First-principles data

## ZrSrSeS2 (space group #62), start: r²SCAN
G0W0@r2SCAN results
smallest direct energy gap from single-shot GW with r²SCAN orbitals and eigenvalues: 2.00 eV
difference between the direct and fundamental band gaps (G0W0 from r2SCAN): 0.00 eV

## BeK4Sb2 (space group #166), start: r²SCAN
G0W0@r2SCAN results
smallest direct energy gap from single-shot GW with r²SCAN orbitals and eigenvalues: 2.30 eV
difference between the direct and fundamental band gaps (G0W0 from r2SCAN): 0.00 eV

## Al4ZnON4 (space group #186)
G0W0@r2SCAN results
smallest direct energy gap from single-shot GW with r²SCAN orbitals and eigenvalues: 5.27 eV
difference between the direct and fundamental band gaps (G0W0 from r2SCAN): 0.00 eV

## B3 AlSb, start: r²SCAN
G0W0@r2SCAN results
smallest direct energy gap from single-shot GW with r²SCAN orbitals and eigenvalues: 2.83 eV
difference between the direct and fundamental band gaps (G0W0 from r2SCAN): 0.89 eV
measured: smallest direct gap 2.3 eV (zincblende, 0 K, at zone centre)

## SnCaN2 (space group #166), start: r²SCAN
G0W0@r2SCAN results
smallest direct energy gap from single-shot GW with r²SCAN orbitals and eigenvalues: 2.94 eV
difference between the direct and fundamental band gaps (G0W0 from r2SCAN): 0.00 eV
measured: band gap 2.3 eV (UV-vis diffuse reflectance)

## AlN (space group #178)
G0W0@r2SCAN results
smallest direct energy gap from single-shot GW with r²SCAN orbitals and eigenvalues: 2.54 eV
difference between the direct and fundamental band gaps (G0W0 from r2SCAN): 0.00 eV
measured: AlN (F-43m): smallest direct gap 5.93 eV (film, spectroscopic ellipsometry)

## BNH2 (space group #51), start: r²SCAN
G0W0@r2SCAN results
smallest direct energy gap from single-shot GW with r²SCAN orbitals and eigenvalues: 5.55 eV
difference between the direct and fundamental band gaps (G0W0 from r2SCAN): 0.00 eV

## MoO3 (space group #176), start: r²SCAN
G0W0@r2SCAN results
smallest direct energy gap from single-shot GW with r²SCAN orbitals and eigenvalues: 5.14 eV
difference between the direct and fundamental band gaps (G0W0 from r2SCAN): 0.11 eV
measured: MoO3 (orthorhombic alpha-MoO3, Pnma): smallest direct gap 3.2 eV (nanostructure, diffuse reflectance spectroscopy)

## BeSiS3 (space group #132)
G0W0@r2SCAN results
smallest direct energy gap from single-shot GW with r²SCAN orbitals and eigenvalues: 4.61 eV
difference between the direct and fundamental band gaps (G0W0 from r2SCAN): 0.48 eV

## NdSBr (space group P21/c)
G0W0@r2SCAN results
remark: 4f levels left out
smallest direct energy gap from single-shot GW with r²SCAN orbitals and eigenvalues: 4.37 eV
difference between the direct and fundamental band gaps (G0W0 from r2SCAN): 0.05 eV

## K2Ge2TaNbO10 (space group #33), start: r²SCAN
G0W0@r2SCAN results
smallest direct energy gap from single-shot GW with r²SCAN orbitals and eigenvalues: 5.97 eV
difference between the direct and fundamental band gaps (G0W0 from r2SCAN): 0.04 eV

## AuCsGe2Cl6 (space group #205), start: r²SCAN
G0W0@r2SCAN results
smallest direct energy gap from single-shot GW with r²SCAN orbitals and eigenvalues: 5.38 eV
difference between the direct and fundamental band gaps (G0W0 from r2SCAN): 0.00 eV

## LiSi2As3 (space group #36), start: r²SCAN
G0W0@r2SCAN results
smallest direct energy gap from single-shot GW with r²SCAN orbitals and eigenvalues: 2.26 eV
difference between the direct and fundamental band gaps (G0W0 from r2SCAN): 0.32 eV

## Y4C3 (space group I-43d), start: r²SCAN
G0W0@r2SCAN results
smallest direct energy gap from single-shot GW with r²SCAN orbitals and eigenvalues: 1.02 eV
difference between the direct and fundamental band gaps (G0W0 from r2SCAN): 0.00 eV

## LaTlSe2 (space group #166), start: r²SCAN
G0W0@r2SCAN results
smallest direct energy gap from single-shot GW with r²SCAN orbitals and eigenvalues: 2.95 eV
difference between the direct and fundamental band gaps (G0W0 from r2SCAN): 0.53 eV

## LiBO2 (space group #33)
G0W0@r2SCAN results
smallest direct energy gap from single-shot GW with r²SCAN orbitals and eigenvalues: 11.99 eV
difference between the direct and fundamental band gaps (G0W0 from r2SCAN): 0.40 eV
measured: LiBO2 (P21/c): optical gap 7.56 eV (vacuum-UV transmission cutoff)

## Al5Mg6CsTe14 (space group #1)
G0W0@r2SCAN results
smallest direct energy gap from single-shot GW with r²SCAN orbitals and eigenvalues: 3.69 eV
difference between the direct and fundamental band gaps (G0W0 from r2SCAN): 0.06 eV

## NbTiSrTl5Se8 (space group #4), start: r²SCAN
G0W0@r2SCAN results
smallest direct energy gap from single-shot GW with r²SCAN orbitals and eigenvalues: 2.72 eV
difference between the direct and fundamental band gaps (G0W0 from r2SCAN): 0.00 eV

## Cs2Cu2GeTe4 (space group Ibam), start: r²SCAN
G0W0@r2SCAN results
smallest direct energy gap from single-shot GW with r²SCAN orbitals and eigenvalues: 1.20 eV
difference between the direct and fundamental band gaps (G0W0 from r2SCAN): 0.11 eV

## Ba2SiO4 (space group P213), start: r²SCAN
G0W0@r2SCAN results
smallest direct energy gap from single-shot GW with r²SCAN orbitals and eigenvalues: 6.50 eV
difference between the direct and fundamental band gaps (G0W0 from r2SCAN): 0.03 eV

## GaBeAsTe (space group #31), start: r²SCAN
G0W0@r2SCAN results
smallest direct energy gap from single-shot GW with r²SCAN orbitals and eigenvalues: 2.60 eV
difference between the direct and fundamental band gaps (G0W0 from r2SCAN): 0.11 eV

## ordered Ga1.5Al0.5O3 (space group #146), start: r²SCAN
G0W0@r2SCAN results
smallest direct energy gap from single-shot GW with r²SCAN orbitals and eigenvalues: 6.21 eV
difference between the direct and fundamental band gaps (G0W0 from r2SCAN): 0.20 eV
measured: Ga1.5Al0.5O3 (alloy, monoclinic beta, C2/m): band gap 5.15 eV (film, XPS energy loss onset)

## SiSe (space group #36), start: r²SCAN
G0W0@r2SCAN results
smallest direct energy gap from single-shot GW with r²SCAN orbitals and eigenvalues: 1.37 eV
difference between the direct and fundamental band gaps (G0W0 from r2SCAN): 0.08 eV

## GaAlS3 (space group Cc)
G0W0@r2SCAN results
smallest direct energy gap from single-shot GW with r²SCAN orbitals and eigenvalues: 4.01 eV
difference between the direct and fundamental band gaps (G0W0 from r2SCAN): 0.02 eV

## Ga5LuNd2O12 (space group #98)
G0W0@r2SCAN results
remark: 4f levels left out
smallest direct energy gap from single-shot GW with r²SCAN orbitals and eigenvalues: 5.69 eV
difference between the direct and fundamental band gaps (G0W0 from r2SCAN): 0.00 eV

## CaMg2N2 (space group P-3m1), start: r²SCAN
G0W0@r2SCAN results
smallest direct energy gap from single-shot GW with r²SCAN orbitals and eigenvalues: 3.79 eV
difference between the direct and fundamental band gaps (G0W0 from r2SCAN): 0.00 eV
measured: band gap 3.25 eV (powder, optical reflectance)

## wurtzite AlAs (space group P63mc), start: r²SCAN
G0W0@r2SCAN results
smallest direct energy gap from single-shot GW with r²SCAN orbitals and eigenvalues: 2.94 eV
difference between the direct and fundamental band gaps (G0W0 from r2SCAN): 0.17 eV
measured: AlAs (zincblende, F-43m): smallest direct gap 3.02 eV (300 K, earlier measurement quoted from literature)

## SnRb4O4 (space group #2), start: r²SCAN
G0W0@r2SCAN results
smallest direct energy gap from single-shot GW with r²SCAN orbitals and eigenvalues: 4.82 eV
difference between the direct and fundamental band gaps (G0W0 from r2SCAN): 0.09 eV

## SiP (space group P42/m)
G0W0@r2SCAN results
smallest direct energy gap from single-shot GW with r²SCAN orbitals and eigenvalues: 1.62 eV
difference between the direct and fundamental band gaps (G0W0 from r2SCAN): 0.48 eV
measured: SiP (Cmc21): band gap 1.71 eV

## Nb2Ti2Zn2MgO12 (space group #148), start: r²SCAN
G0W0@r2SCAN results
smallest direct energy gap from single-shot GW with r²SCAN orbitals and eigenvalues: 5.36 eV
difference between the direct and fundamental band gaps (G0W0 from r2SCAN): 0.06 eV

## MgGa2O4 (space group P213)
G0W0@r2SCAN results
smallest direct energy gap from single-shot GW with r²SCAN orbitals and eigenvalues: 5.47 eV
difference between the direct and fundamental band gaps (G0W0 from r2SCAN): 0.04 eV

## ordered Ba0.2Ca0.8Se (space group #166), start: r²SCAN
G0W0@r2SCAN results
smallest direct energy gap from single-shot GW with r²SCAN orbitals and eigenvalues: 4.30 eV
difference between the direct and fundamental band gaps (G0W0 from r2SCAN): 0.78 eV